Tm2Te4O11 (C2/c): calculated and measured properties

Volume. Measurements give 14.14 Å³/atom (diffraction). Calculations give 14.04 Å³/atom with r2SCANh, 13.79 Å³/atom with r2SCAN+rVV10 and 14.13 Å³/atom with r2SCAN.